Calculated properties

* ZnMgO2 (space group P3m1), +1% biaxial strain in the (11-20) plane: rigid-ion Morse (force field) (remark: without LO-TO splitting) maximum zone-center phonon frequency (no LO-TO splitting) 632 cm⁻¹
* NbTiHf2N4 (space group Pmn21), +1% biaxial strain in the (001) plane: rSCAN electronic density of states near the Fermi level (within about 0.4 eV) 0.351 states/eV per atom, strain energy E_s 3.924 meV/atom, average in-plane stress (tensile positive) 6.238 GPa
* CSiO4 (space group C2): PBE ⟨d⟩ from the C site to its 4 NNs 1.395 Å
* alpha-PbO2-type SnO2: rigid-ion Morse (force field) Debye temperature from elastic constants 575.9 K; vs observed: SnO2 (P42/mnm): Debye temperature = 570 K
* Te-I, +2% biaxial strain in the (0001) plane: PBEsol (remark: without LO-TO splitting) maximum zone-center phonon frequency (no LO-TO splitting) 128 cm⁻¹; vs observed: unstrained Te (crystalline tellurium, P3121): highest zone-centre phonon = 142 cm⁻¹ (Raman scattering)
* Sc3BN4 (space group Pm): PBEsol electron band mass 0.87 m_0
* TiZrSn2O6 (space group P4/mmm): LDA+U harmonic average of the effective mass of holes over crystal directions 0.348 m_0
* Mo6W (space group Fmmm), -2% biaxial strain in the (010) plane: PBEsol a 3.070 Å, lattice parameter b 4.512 Å, lattice constant c 30.44 Å, crystal density 11.97 g/cm³, avg. NN distance r_NN 2.658 Å, shortest center-to-vertex distance in the W coordination polyhedron 2.672 Å
* InGa3Sb4 (space group P3m1): PET-MAD-S 1.6 (machine-learned potential) ΔH_f -0.21 eV atom⁻¹
* B20 CoSi (space group P213): PET-OMAD-S (machine-learned potential) polycrystalline P-wave velocity 7.503 km/s, transverse sound velocity v_t of the polycrystalline aggregate 4.183 km/s, Debye temperature from elastic constants 632.5 K; vs observed: Debye temperature = 625 K (single crystal, from elastic constants, from measured low-temperature elastic constants)
* Ga2MnMgAs2 (space group Pnma): PBE ΔH_f -0.12 eV atom⁻¹
* LiICl2 (space group R-3m): GW (G₀W₀@LDA) calculated smallest valence-to-conduction band gap at the same k-point 4.131 eV
* ZrHfCd2O6 (space group P4/mmm): SevenNet-l3i5 (machine-learned potential) ΔH_f -2.17 eV atom⁻¹
* Be2AsI (space group P3m1): PBE+D3(BJ) ΔH_f -0.14 eV atom⁻¹
* SnSi3Ge4 (space group P-43m): MACE-MPA-0 (machine-learned potential) atomic volume 23.2 Å³ per atom
* Cd4SSeTe2 (space group Pm), -3% biaxial strain in the (001) plane: B3PW91 calculated smallest valence-to-conduction band gap at the same k-point 1.163 eV